formula; symmetry; case; theory; remark; result; expt.
Pt3TeS5; Cm; nanosheet, 1 layer thick; rVV10; -; cleaving energy 0.48 J/m2; -
Sr2NiO3Cl; P4/nmm; -; HISS; -; "N(E) within ~0.4 eV of EF 0.122 states/eV per atom; spin polarization near EF 75.20 %; maximum local spin moment 1.125 μ_B"; -
CsPdCl3; Ibam; Au substituting for Pd, 1 in 8; HSE06; doubtful; calculated max. energy gap near EF 1.794 eV; -
HfZrTi2S8; P-1; -; HSE06+D3; -; "density 4.070 g/cm3; average nearest-neighbor distance ⟨dNN⟩ 2.444 Å; lattice constant a 6.874 Å; b-axis lattice constant 6.894 Å; c-axis length 7.037 Å; average distance from Zr to its 6 nearest neighbors 2.532 Å"; -
TaNb2VN4; P-6m2; neutral V vacancy, 32-atom cell; PBEsol+DMFT; -; "maximum long-time d-shell magnetic moment in the paramagnetic phase 0.503 μ_B; largest instantaneous d-shell moment m_inst 1.741 μ_B"; -
Zr4GaC2P; P-6m2; -; LDA; -; N(E) within ~0.4 eV of EF 0.429 states/eV per atom; -
Sc2Au2Zn3; -; slab cut parallel to the (100) plane, roughly 9 angstroms thick, using the ordered phase's crystallographic axes, outermost gold atoms replaced by platinum; PBEsol; -; N(E) within ~0.2 eV of EF 0.581 states/eV per atom; -
Cs2KRbMg2Cd2Sb4; Fmm2; -; PBEsol; doubtful: the gap is so narrow that the bands may be inverted; effective mass of electrons 0.14 m_0; -
Pd3Ge4; R-3m; (11-20) surface, 5.9 Å thick film; MACE-MPA-0 (machine-learned potential); -; specific surface energy 0.78 J/m2; -
UAs; Pm-3m; (110) surface, 9.8 Å film; HSEsol; doubtful: it includes the strain energy of another functional's geometry; specific surface energy 0.98 J/m2; -
Pd5Al6; C2/m; -; HISS; -; N(E) within ~0.4 eV of EF 0.245 states/eV per atom; -
WMo3Se6Te2; Cm; P substituting for Se (site 6 of 6), 1 in 12; r2SCAN+D3(BJ); -; "lattice constant a 27.04 Å; b-axis lattice constant 3.367 Å; c-axis length 5.813 Å; average of the 3 shortest interatomic distances from the doping site 2.395 Å; volume change per atom -0.959 %"; -
Hf2ZrNi4As4; I-42m; -; HSE06; -; volume 17.1 Å³ per atom; -
Co3NiCu3; R3m; -; PBEsol; -; lowest zone-center optical phonon frequency (negative if imaginary) 58.49 cm⁻¹; -
dihafnium silicide (Hf2Si); I4/mcm; Pd_Si, 1 out of 8; r2SCAN; -; "lattice constant a 6.553 Å; c-axis length 5.207 Å; average of the 10 shortest interatomic distances from the doping site 2.781 Å; volume change per atom 0.922 %"; -
Zn7SSe6; Imm2; neutral Zn vacancy (site 2 of 4), 28-atom cell, from the pure elements; HSE06; doubtful: it includes the strain energy of another functional's geometry; energy of formation 4.48 eV; -
GeS2O8; C2/m; neutral Li_i, 33 atoms/cell; rVV10; -; "calculated max. energy gap near EF 1.669 eV; calculated HOMO-LUMO energy gap ΔEHL 0.197 eV"; -
Mn3Fe4; C2/m; (110) surface, 7.6 Å film; HSE06; -; maximum local spin moment 3.643 μ_B; -
SrRuSn3; I4mm; Al_Sn (6-fold site), 1 out of 15; HSE06; doubtful: the cells may differ in a second way, such as a distortion that only some of them made, so their differences needn't come from the stated change; N(E) within ~0.4 eV of EF 0.445 states/eV per atom; -
W2Mo3S4Se6; Cm; nanosheet, 1 layer thick; rev-vdW-DF2; doubtful: it includes the strain energy of another functional's geometry; formation energy -0.70 eV per atom; -
distrontium stannate (Sr2SnO4); P42/ncm; Ir_Sn, 1 out of 4; DSH; -; "calculated max. energy gap near EF 3.562 eV; calculated HOMO-LUMO energy gap ΔEHL 3.562 eV; net spin magnetic moment per cell 1 μ_B; maximum local spin moment 0.628 μ_B"; undoped Sr2SnO4 (Cmce): optical gap 4.6 eV (roughly, at an unstated temperature, by optical absorption)
dithallium tritelluride (Tl2Te3); C2/m; Sb_Te (4-fold site), 1 out of 18; PBEsol; -; calculated HOMO-LUMO energy gap ΔEHL 0.000 eV; -
Ag3Cu; R-3m; -; vdW-DF-cx; doubtful: it includes the strain energy of another functional's geometry; formation energy 0.07 eV per atom; -
VIrCoAl; F-43m; -; PBEsol+DMFT; -; "maximum long-time d-shell magnetic moment in the paramagnetic phase 1.195 μ_B; largest instantaneous d-shell moment m_inst 1.850 μ_B"; -